Simulation summary

We ran BLYP+D3 on a phosphorus-on-selenium substitution (next to 3 Sb) in a sheet of BiSbSe3 (1 in 21) (remark: doubtful) and found that its work function φ is 5.23 eV.
We ran PBE0@PBE on an α-cristobalite silica(0 0 1) slab (8.8 Å film) and found that its calculated min. direct gap is 6.297 eV. Measurements on bulk SiO2 (P42/mnm) find an optical gap of 8.75 eV (single crystal, 290 K, optical absorption threshold).
When a CdNiO2(11-20) slab (P3m1, no. 156) (6.5 Å film) is calculated with DFT (LDA) (remark: doubtful), the degree of spin polarisation around EF is -53.46 %.
We ran DFT-PBEsol on a neutral hafnium vacancy (14-fold site) in Hf2Mn (Fd-3m, no. 227) (24-atom cell, Hf-rich) and found that its defect formation energy is 3.70 eV.